compound, symmetry, case, expt., theory, remark, result
Zr3O2, P-3m1, -, -, r2SCAN, -, formation energy -2.09 eV per atom
Sr3Ga3Ge2NbO14, P321, -, -, PBEsol, -, shear modulus 43 GPa; Young's modulus 113 GPa
α-As2Se3, -, -, "formation enthalpy -85.9 kJ/mol (at 298 K, by fluorine combustion calorimetry)", r²SCAN+rVV10, -, formation energy -0.14 eV per atom
ZnSc3GaAl2O10, "Cm, monoclinic", -, -, r2SCAN, -, bulk modulus 187 GPa
TmHfN2, "P6_3/mmc, hexagonal", -, -, r2SCAN, 4f moments left out; the magnetic order is undecided, largest atomic moment 0.06 μB; magnetisation 0.05 T; size of the spin polarisation at Fermi level 24 %
Hf3N4, R-3m, -, -, r2SCAN, -, formation energy -1.82 eV per atom
CsBa3(CN2)(N3)F4, Cmme, -, -, r²SCAN+rVV10, -, shear modulus 16 GPa; Young's modulus 43 GPa
Cu15IrB16Se16S16, "P1, triclinic", -, -, r²SCANh, -, volume 15.4 Å³ per atom
Mg3Se2S, "Immm, orthorhombic", -, -, r2SCAN, -, electronic permittivity by r2SCAN 5.47
ThGa4, "P6/mmm, hexagonal", -, -, r2SCAN, -, formation energy -0.39 eV per atom
Zr4TlB7, "P-6m2, hexagonal", -, -, r2SCAN, -, density 7.44 g/cm³; energy above competing phases 24 meV/atom; cohesive energy 6.60 eV/atom; states at Fermi level 0.21 per eV per atom
AgAlO2, P63/mmc, -, -, r2SCAN, -, formation energy -2.18 eV per atom
BiCu2BS4, "I-4, tetragonal", (102) face, -, r2SCAN, -, surface energy 0.11 J/m²
NaSrP, "F-43m, cubic", -, -, r2SCAN, -, energy above competing phases 17 meV/atom
Hf2TaWC4, "P6_3/mmc, hexagonal", -, -, r2SCAN, -, formation energy -0.76 eV per atom
La4Ni3O9, "Cmc2_1, orthorhombic", -, -, r²SCAN+U, -, density 6.72 g/cm³; energy above competing phases 48 meV/atom